| Crystal | Symmetry | Case | expt. | Theory | Volume per atom [Å3/atom] |
|---|---|---|---|---|---|
| Ba$_3$IrO$_6$ | R-3 | - | - | DFT-HSE06 | 17.6 |
| ScHfCr$_3$As$_5$ | R3m | - | - | DFT-r2SCAN | 18.1 |
| Ni$_2$SbTe$_6$ | C2/m | nonmagnetic calculation | - | r²SCAN+rVV10 | 25.5 |
| LiNi(SO4)F | P-1 | - | - | r²SCAN+U | 10.8 |
| niobium digermanide | I4/mmm | nonmagnetic calculation | - | DFT-r2SCAN | 16.3 |
| phosphorus pentoxide | I-43m | - | P4O10 (Pnma): volume 11.50 Å³/atom (233 K, diffraction) | DFT-r2SCAN | 17.2 |
| NbSeF$_2$ | P-1 | - | - | r²SCAN+rVV10 | 18.4 |
| calcium zirconium borate | R-3 | - | - | DFT-r2SCAN | 11.3 |
| ScMg$_3$TiSb$_4$ | C2 | - | - | r²SCAN+rVV10 | 26.4 |
| Co$_2$VO$_5$ | C2/m | - | - | r²SCAN+U | 12.5 |
| CrB-type tantalum monoboride | - | nonmagnetic calculation | TaB (Cmcm): volume 11.21 Å³/atom (diffraction) | DFT-r2SCAN | 11.2 |
| Ba$_2$CaMnSe$_4$ | Pnma | - | - | DFT-r2SCAN | 30.8 |